With r²SCAN, we obtain for NiTi2As2O10 (P21/c) a magnetic moment of 0.13 μB/atom.
Calculations on PbRuO3 (lead ruthenium oxide) (Pm-3m, No. 221) with GGA-PBE yield a magnetic moment of 0.30 μB/atom.
Calculations on manganese metal (Mn) (Im-3m, No. 229) with r²SCAN (remark: not the ground state) yield a magnetic moment of 1.09 μB/atom.
Calculations on Fe2CoAl intermetallic (P4/mmm, No. 123) with LDA yield a magnetic moment of 1.34 μB/atom.
In experiments on Fe0.5Ni0.5 (alloy, Fm-3m), the saturation moment per atom is 1.65 μB (magnetisation). With r²SCAN, we obtain for NiFe intermetallic (P4mm, No. 99) a magnetic moment of 1.78 μB/atom.
Calculations on CoAg2Cu5 intermetallic (P3m1, No. 156) with WC yield a magnetic moment of 0.20 μB/atom.
Calculations on CoPt7Ni6 intermetallic (C2/m, No. 12) with LDA (remark: doubtful) yield a magnetic moment of 0.47 μB/atom.
Calculations on AgTiCo6C2 (silver titanium cobalt carbide) (P4/mmm, No. 123) (fixed MgTiCo6C2 cell) with GGA-PBEsol yield a magnetic moment of 0.14 μB/atom.
With WC, we obtain for praseodymium sesquioxide (Pr2O3) (P-3m1, No. 164) (ε_[0001] = -0.5%, uniaxial) a magnetic moment of 0.80 μB/atom.
Calculations on HfWV2O8 (hafnium tungsten vanadium oxide) (Cmm2, No. 35) with GGA-PBEsol yield a magnetic moment of 0.33 μB/atom.
With GGA-PBEsol, we obtain for Co2AlNi intermetallic (P-6m2, No. 187) a magnetic moment of 0.85 μB/atom.
Calculations on MnFeCo2 intermetallic (P4/mmm, No. 123) with SCAN yield a magnetic moment of 2.30 μB/atom.
With rSCAN, we obtain for WV3O8 (tungsten vanadium oxide) (Pmmm, No. 47) a magnetic moment of 0.35 μB/atom.
With PW91, we obtain for Co1 Ge1 (Pm-3m, No. 221) a magnetic moment of 0.37 μB/atom.
Calculations on Fe6Co6PtNi intermetallic (P4mm, No. 99) with r²SCAN yield a magnetic moment of 2.15 μB/atom.
Calculations on CoCu2 intermetallic (I4/mmm, No. 139) with GGA-PBEsol yield a magnetic moment of 0.54 μB/atom.